Calculated properties

In2AlAs2Sb (Imm2) by PBE => mean atomic volume 29.7 Å^3/atom
Hf$_3$ZrC$_2$N$_2$ (Pm) by PBE => mean atomic volume 12.1 Å^3/atom
LaScNb2O8 (Cm) by SevenNet-l3i5 (machine-learned potential) => mean atomic volume 14.1 Å^3/atom
AlGaPAs (R3m) by GFN1-xTB (tight binding) => mean atomic volume 22.2 Å^3/atom
MgSnSe$_2$ (magnesium tin selenide) (Pm) by SevenNet-l3i5 (machine-learned potential) => mean atomic volume 29.8 Å^3/atom
2H-WSe$_2$ (P6$_3$/mmc) by PBE+D3(BJ) => mean atomic volume 19.9 Å^3/atom; vs observed: volume = 20.15 Å³/atom (diffraction)
Cu2TaNbO6 (R32), 2 + 2 superlattice by LDA => mean atomic volume 10.7 Å^3/atom
face-centered cubic Rh by PBE => mean atomic volume 14.0 Å^3/atom; vs observed: volume = 13.75 Å³/atom (diffraction)
ordered Hg$_{0.5}$Zn$_{0.5}$S (P6$_3$mc) by PET-OMat-S (machine-learned potential) => mean atomic volume 23.4 Å^3/atom
AgCuPdSn intermetallic (Pmn2$_1$) by LAK => mean atomic volume 17.6 Å^3/atom
Mg$_3$Sb$_2$As$_4$ (P$\bar{4}$3m) by PET-OMAD-S (machine-learned potential) => mean atomic volume 27.6 Å^3/atom
ZnHgSTe (P3m1) by Stillinger-Weber (force field) => mean atomic volume 26.6 Å^3/atom
CsSnBrCl$_2$ perovskite (P4/mmm) by PET-OMAD-S (machine-learned potential) => mean atomic volume 35.0 Å^3/atom
CsAgO (Cmcm) by SevenNet-0 (machine-learned potential) (remark: doubtful: it relaxed to a cell whose proportions differ from the given one's by over 8%) => mean atomic volume 31.3 Å^3/atom; vs observed: CsAgO (I4/m): volume = 27.01 Å³/atom (diffraction)
ordered Mg$_{0.5}$Zn$_{0.5}$O (Pmc2$_1$) by PBEsol => mean atomic volume 11.9 Å^3/atom
ScRu$_3$C (scandium ruthenium carbide) (Pm$\bar{3}$m) by SevenNet-0 (machine-learned potential) => mean atomic volume 13.6 Å^3/atom